Calculated properties

## ordered Mg$_{0.75}$Hg$_{0.25}$O [No. 166]
MACE-MPA-0 (machine-learned potential) results
formation energy: -2.14 eV/atom

## D022 NbAl$_3$, (110)-plane biaxial strain: -0.8%
DFT-LDA results
electronic DOS in a window of about ±0.2 eV centered on the Fermi energy: 0.162 states/eV per atom
avg. Fermi velocity v$_F$: 2.892 10⁵ m/s

## Cd4Pb2Se3STe2 [C2]
r2SCAN meta-GGA results
remark: without LO-TO splitting
highest optical phonon frequency at Γ: 249 cm^-1

## GePb$_2$Te$_3$ [No. 164], 6 GPa
vdW-DF3-opt1 results
mean atomic volume: 28.2 Å3/atom

## ordered Zr$_{0.25}$Ti$_{0.75}$Ag [No. 99]
DFT (PBEsol) results
remark: without LO-TO splitting
highest optical phonon frequency at Γ: 269 cm^-1

## cesium gallium selenide (CsGaSe$_2$) [No. 15]
mTASK results
remark: doubtful
average electron effective mass: 1.04 m₀

## CaIrO3-type MgGeO$_3$, (010)-plane biaxial strain: -1%
r2SCAN meta-GGA results
mean atomic volume: 9.0 Å3/atom
measured: unstrained MgGeO3 (C2/c): volume = 10.88 Å³/atom (293 K, diffraction)

## Zr$_2$Nb$_2$CB$_3$ [No. 65]
HSEsol results
electronic DOS in a window of about ±0.2 eV centered on the Fermi energy: 0.217 states/eV per atom

## InGa$_3$N$_3$Sb [No. 156]
HSE06 hybrid DFT results
mean atomic volume: 16.5 Å3/atom

## La-Fe-Co compound LaFeCo$_2$ [No. 12]
AM05 results
electronic DOS in a window of about ±0.4 eV centered on the Fermi energy: 1.181 states/eV per atom
near-E$_F$ spin polarization: -31.71 %
largest single-site spin moment (m$_{max}$): 2.131 Bohr magnetons

## Ba$_2$HfS$_2$Te$_2$ [No. 139]
DFT (PBEsol) results
mean atomic volume: 30.1 Å3/atom

## Mo-Cr-Fe compound Mo$_2$Cr$_3$Fe [No. 166], uniaxially strained by +3% along [11$\bar{2}$0], zero transverse strain
r2SCAN meta-GGA results
remark: without LO-TO splitting
highest optical phonon frequency at Γ: 352 cm^-1

## barium cadmium silver germanide (BaCd$_2$AgGe) [No. 107]
BLYP results
electronic DOS in a window of about ±0.2 eV centered on the Fermi energy: 0.373 states/eV per atom

## LiNbO3-type ZnTiO3 [R3c], +1.6% uniaxial strain along [1-100]
r2SCAN meta-GGA results
remark: without LO-TO splitting
highest optical phonon frequency at Γ: 778 cm^-1

## Ru$_6$Ge$_2$Si [No. 174]
HSEsol results
theoretical electronic band gap: 0.00 eV

## ZnCu2Cl4 [I-42m], at 16 GPa
DFT-LDA results
theoretical electronic band gap: 1.75 eV

## BaScSiF [P4/nmm]
v2-sregTM results
average electron effective mass: 2.48 m₀

## Pb4CdTe5 [I4/mmm]
BLYP results
mean atomic volume: 37.2 Å3/atom

## ordered W$_{0.25}$Mo$_{0.75}$ [No. 12]
PBEsol+DMFT results
theoretical electronic band gap: 0.00 eV

## Na5CuSbAs [R3m]
HSE06 hybrid DFT results
mean atomic volume: 24.8 Å3/atom

## AlGeSi$_6$ [No. 146], same cell size and shape as SnGeSi$_6$
HSEsol+SOC results
electronic DOS in a window of about ±0.2 eV centered on the Fermi energy: 0.203 states/eV per atom

## hafnium platinum germanide (HfPtGe) [No. 189]
PET-MAD-S 1.6 (machine-learned potential) results
lowest zone-center optical phonon frequency (negative if imaginary): 43.16 cm^-1

## Nb-Ir compound NbIr$_3$ [No. 221]
DFT-LDA results
electronic DOS in a window of about ±0.2 eV centered on the Fermi energy: 0.407 states/eV per atom
avg. Fermi velocity v$_F$: 6.040 10⁵ m/s

## lutetium yttrium oxide (LuYO$_3$) [No. 10]
r²SCAN+D3(BJ) results
remark: doubtful: it includes the strain energy of another functional's geometry
formation energy: -3.86 eV/atom

## KTlAg4Nb2S8 [Pm]
PBE0 results
theoretical minimum vertical band gap: 3.511 eV

## calcium zinc telluride (CaZnTe$_2$) [No. 162]
AM05 results
highest Gamma-point phonon wavenumber of the calculated cell: 238.2 cm^-1

## LaBrI$_2$ [No. 63], (010)-plane biaxial strain: +3%
optB88-vdW results
energy relative to the unstrained structure: 13.24 meV atom⁻¹
mean in-plane normal stress in the tension-positive convention: 1.783 GPa

## Ta2CuPdAl2 [C2/m]
DFT (PBEsol) results
remark: without LO-TO splitting
highest optical phonon frequency at Γ: 498 cm^-1

## sodium tin arsenide (NaSnAs) [No. 156]
DFT (PBEsol) results
elastic Debye temperature θ$_D$: 211.1 K

## Ti-Nb-Cu compound TiNbCu$_6$ [No. 123]
r2SCAN meta-GGA results
electronic DOS in a window of about ±0.2 eV centered on the Fermi energy: 0.520 states/eV per atom

## Y3Au2In [P4/mmm], +1% biaxial strain in the (100) plane
PET-OMat-S (machine-learned potential) results
lowest zone-center optical phonon frequency (negative if imaginary): 42.57 cm^-1

## RhSbSe [No. 198], 10 GPa
HSE12s results
theoretical minimum vertical band gap: 1.630 eV